Within DFT-LDA, orthorhombic GeS (Pnma) is found to have a computed minimum direct band gap of 0.999 eV. Measurements on it find a smallest direct gap of 1.6 eV (single crystal, room-temperature absorption).